Simulation summary

According to LDA, Mg3Y2Sc in P4/mmm has a heat of formation of -0.07 eV atom⁻¹.

At the WC level, LiAlC2O6 in R-3 (remark: doubtful: it includes the strain energy of another functional's geometry) shows a heat of formation of -2.00 eV atom⁻¹.

According to PET-OMAD-S (machine-learned potential), Pb5SSe2Te2 in I4mm has a heat of formation of -0.44 eV atom⁻¹.

At the LDA level, Nb4B2SnTe in P-6m2 shows a heat of formation of -0.50 eV atom⁻¹.

At the rev-vdW-DF2 level, Hf4O in Pm-3m shows a heat of formation of -1.15 eV atom⁻¹.

At the SCAN level, PdNiGaAl in P4mm shows a heat of formation of -0.69 eV atom⁻¹.

At the N12 level, Ca3NbVO8 in Cm shows a heat of formation of -2.79 eV atom⁻¹.

According to r²SCAN-L, Ga2Al2BSb5 in R3m has a heat of formation of -0.03 eV atom⁻¹.

According to HSE, Zn2Sn2AsBiSb2 in C2 has a heat of formation of -0.11 eV atom⁻¹.

At the rSCAN level, Na2CdF6 in Fm-3m (remark: doubtful: it includes the strain energy of another functional's geometry) shows a heat of formation of -1.90 eV atom⁻¹.

According to GGA-PBEsol, Na2CdSiSeTe3 in Cm has a heat of formation of -0.50 eV atom⁻¹.

At the HSE level, CoBi2O6 in P-31m shows a heat of formation of -0.79 eV atom⁻¹.

According to GGA-PBEsol, Ta4CoSi in I422 has a heat of formation of -0.47 eV atom⁻¹.

At the LDA level, Pb3Si in Pmma shows a heat of formation of 0.32 eV atom⁻¹.

At the r²SCAN level, Ta2Nb2CN in P-3m1 shows a heat of formation of -0.83 eV atom⁻¹.

According to GGA-PBEsol, Ba2SrRuS6 in I4/m has a heat of formation of -1.23 eV atom⁻¹.

At the SCAN level, CdInAlTe4 in I-4 (remark: doubtful: it includes the strain energy of another functional's geometry) shows a heat of formation of -0.48 eV atom⁻¹.

At the HSE level, CdIn2GeSb2As2 in Fmm2 shows a heat of formation of -0.16 eV atom⁻¹.

According to r²SCAN+rVV10, InGeSbS in P3m1 has a heat of formation of -0.30 eV atom⁻¹.

According to HSE, C16 Zr2Ni in I4/mcm has a heat of formation of -0.28 eV atom⁻¹. Experimentally, it has a formation enthalpy of -112 kJ/mol (powder, calorimetry).

At the r²SCAN+rVV10 level, AgCoP in P4/nmm shows a heat of formation of -0.16 eV atom⁻¹.

According to PET-MAD-S 1.6 (machine-learned potential), LiCaZrAu in F-43m has a heat of formation of -0.22 eV atom⁻¹.

At the r²SCAN level, CsRb3Cu2O4 in Amm2 shows a heat of formation of -1.11 eV atom⁻¹.

At the rMS-RPBEl level, Zr2InAlC in P4/mmm shows a heat of formation of -0.41 eV atom⁻¹.